Calculated properties

formula, symmetry, case, functional, remark, result, measured
monoclinic CsKGe2F6, #6, -, LDA, -, heat of formation -2.62 eV atom⁻¹, -
monoclinic Ta3W5N8, #12, -, GGA-PBEsol, -, polycrystalline shear wave velocity 3.538 km s⁻¹; elastic-constant Debye temperature TD 541.9 K, -
tetragonal ScPt2Ga, #119, -, r²SCAN, -, bulk resistivity at room temperature 19.7 μΩ cm, -
tetragonal AgInSiSe4, #82, -, GGA-PBEsol, -, volume per atom 24.8 Å3/atom, -
tetragonal Cd2GeSiAs4, #82, at 3 gigapascals, LDA, -, lowest optical-branch frequency at the BZ center (negative for an imaginary mode) 39.05 cm^-1, -
rhombohedral Zn4S3Te, #160, uniaxial strain ε = -4.5% along [0001], Stillinger-Weber (force field), -, lowest optical-branch frequency at the BZ center (negative for an imaginary mode) 59.88 cm^-1, -
3R-copper indium oxide, -, uniaxial strain ε = -1.5% along [11-20], HISS, without LO-TO splitting, maximum zone-center phonon frequency (no LO-TO splitting) 707 cm^-1, "unstrained CuInO2 (3-layer polytype, R-3m): highest zone-centre phonon = 678 cm⁻¹ (powder, Raman)"
Ba4SbAs, P4/mmm, -, PET-OMat-S (machine-learned potential), -, incompressibility 24 GPa, -
Sn2PbSi, P3m1, at 3 GPa, HSE, -, theoretical band gap 0.00 eV, -
monoclinic HfMoGe4, #12, -, GGA-PBEsol, -, mean density of states in a window of roughly ±0.2 eV centred on EF 0.301 states/eV per atom; Voigt–Reuss–Hill shear modulus 109.8 GPa; Hill-averaged Young's modulus 262.9 GPa; Poisson's ratio from the Hill-averaged bulk and shear moduli 0.197; isotropic aggregate VP 5.474 km s⁻¹; polycrystalline shear wave velocity 3.363 km s⁻¹, -
orthorhombic BaAsF, #63, under biaxial strain of -1% in the (001) plane, SG4, -, strain energy 1.820 meV per atom; half-trace of the in-plane stress tensor (compression negative) -1.073 GPa, -
tetragonal calcium selenogallate, #111, -, TM, -, electron effective mass m* 0.20 m_e, -
tetragonal Zn3WN4, #121, -, GGA-PBEsol, doubtful, mh* (harmonic average over directions) 0.833 m_e, -
tetragonal AlGe2Sb, #122, under biaxial strain of +1.6% in the (001) plane, MS1, -, volume per atom 27.1 Å3/atom, -
tetragonal PtNi2Ga, #119, -, PBEsol+SOC, -, magnetization M 0.02 Bohr magnetons per atom, -
tetragonal aluminum niobate, #109, -, HSE, without LO-TO splitting, maximum zone-center phonon frequency (no LO-TO splitting) 880 cm^-1, -
triclinic Sb4Te4Se3S, #1, -, PET-OMAD-S+D3(BJ) (machine-learned potential), -, incompressibility 43 GPa, -
orthorhombic SrYPtGa, #38, -, GGA-PBEsol, without LO-TO splitting, maximum zone-center phonon frequency (no LO-TO splitting) 178 cm^-1, -
ZnScGaSeS2Te, P1, -, MACE-MPA-0+D3(BJ) (machine-learned potential), -, Voigt–Reuss–Hill shear modulus 13.08 GPa; Hill-averaged Young's modulus 35.03 GPa; Γ-point frequency of the computational cell's topmost phonon branch 331.2 cm^-1; ΔH_mix relative to ZnScGaSe3Te (P1) and ZnScGaS3Te (P1) -0.091 meV per atom; Poisson's ratio from the Hill-averaged bulk and shear moduli 0.339; isotropic aggregate VP 3.561 km s⁻¹, -
monoclinic In2Ga2AsSbP2, #6, at 0.5 gigapascals, HSE, -, unit-cell parameter a 6.800 Å; b-axis length 4.160 Å; cell length c 7.200 Å; density 5.118 g/cm3; average nearest-neighbor distance 2.460 Å; d_min(Ga–first shell) 2.349 Å, -
monoclinic HfSn2PtS8, #12, +3% biaxial (100) strain at constant perpendicular cell length, DD-r2SCANH+SOC, -, theoretical band gap 1.76 eV, -
cubic Ba2FeAgO6, #225, -, r²SCAN, not the ground state, isotropic aggregate VP 5.502 km s⁻¹; polycrystalline shear wave velocity 3.040 km s⁻¹; elastic-constant Debye temperature TD 427.6 K, -
cubic SrCaGe, #216, in the SrCaSi lattice, HSE, -, theoretical band gap 0.91 eV, -
tetragonal TaVWRu, #99, "-4.5% [110] uniaxial strain, lateral dimensions fixed", PET-MAD-S 1.6 (machine-learned potential), without LO-TO splitting, maximum zone-center phonon frequency (no LO-TO splitting) 298 cm^-1, -